Computed values

Sc3Sn2Si3 [P-62m] by DFT-r2SCAN → N(E) within ~0.4 eV of E_F 0.406 states/eV per atom
CaBiO2I [Cmcm] by DFT-r2SCAN → effective mass of electrons 0.61 m₀
Mg2ZnIn8 [P4/mmm], neutral Zn-on-Mg antisite, 33-atom cell by DFT-r2SCAN → N(E) within ~0.4 eV of E_F 0.411 states/eV per atom
Mn2Fe3Ni2 [C2/m] by MEAM (force field) (remark: not the ground state) → Voigt–Reuss–Hill shear modulus 54.74 GPa, isotropic Young's modulus in the Voigt–Reuss–Hill (VRH) scheme 147.6 GPa, polycrystalline Poisson's ratio ν (Hill average) 0.348, polycrystalline longitudinal sound velocity 5.430 km/s, v_t (polycrystal) 2.623 km/s, Debye temperature (elastic) 385.9 K
SrP2 [P21/c], (001) facet, 5.9 Å film by DFT (LDA) → computed lowest direct band-gap energy E_dir 0.496 eV [expt.: bulk SrP2 (P21/c): smallest direct gap 1.5 eV (UV-vis spectroscopy)]
IrAuSn4 [P4/mmm], (101) facet, 7.5 Å film by DFT-r2SCAN → N(E) within ~0.2 eV of E_F 0.392 states/eV per atom
Ti2TaNbC4 [I4/mmm], neutral Ti-site vacancy, 32-atom cell, from the pure elements by r2SCAN+SOC → E_f 6.55 eV
VSe2 [P-6m2], two-dimensional crystal, 2 layers by PBEsol+DMFT → largest paramagnetic-state d-shell local moment at long times 0.599 μ_B, maximum equal-time d-shell moment 1.863 μ_B, ratio of the quasiparticle effective mass to the band mass 1.640
SrSn4 [Cmcm] by DFT-r2SCAN → atomic volume 29.0 Å³/atom [expt.: volume 28.32 Å³/atom (293 K, diffraction)]
YCu2Zn3 [P6/mmm], Pt replacing Cu, 1 in 12 by PET-OMat-S (machine-learned potential) → ΔE_sub -1.31 eV
AuAlS2 [P2/c], (110) facet, 15.7 Å film by r2SCAN+D4 → IP 6.42 eV
Mn3FeNi2 [P4/mmm] by DFT-HSE06 → computed band gap 0.00 eV